compound, space group, method, remark, calculated band gap [eV], measured
PrVO4, I41/a, HSE06, 4f levels left out, 4.60, PrVO4 (I41/amd): band gap 3.06 eV (optical absorption)
Sr₃SbN, P6₃/mmc, HSE06, -, 1.52, "Sr3SbN (Pm-3m): optical gap 1.15 eV (at an unstated temperature, by diffuse reflectance, on a powder)"